Computed values

According to PET-MAD-S 1.6 (machine-learned potential), hcp Hf (P63/mmc) has a K_0 of 81 GPa. As measured, it has a bulk modulus of 109 GPa.
According to PET-OMat-S (machine-learned potential), NaMnAs (P4/nmm) has a K_0 of 39 GPa.
According to rigid-ion Morse (force field), ordered Ba0.5Sr0.5ZrO3 (Amm2) (remark: doubtful) has a K_0 of 181 GPa.
According to MACE-MPA-0 (machine-learned potential), SnCSi2O8 (C2) has a K_0 of 33 GPa.
According to r2SCAN meta-GGA, Sc3AlN (Pm-3m) (on the lattice of Sc3InN) has a K_0 of 100 GPa.
At the DFT (PBE) level, FeCoAl2 (Fm-3m) shows a K_0 of 180 GPa.
According to Tersoff (force field), GeSi13 (R3m) has a K_0 of 96 GPa.
At the DFT (PBE) level, SnAl2HfO6 (P4/mmm) shows a K_0 of 195 GPa.
According to RPBE, ordered AlAs0.5Sb0.5 (P-4m2) has a K_0 of 54 GPa.
According to PET-MAD-S 1.6+D3(BJ) (machine-learned potential), YSc2InN4 (P2/m) has a K_0 of 180 GPa.
According to DFT (PBEsol), fluorite-type AuIn2 has a K_0 of 73 GPa.
At the PET-OMAD-S+D3(BJ) (machine-learned potential) level, In5AlP2As4 (Cm) shows a K_0 of 64 GPa.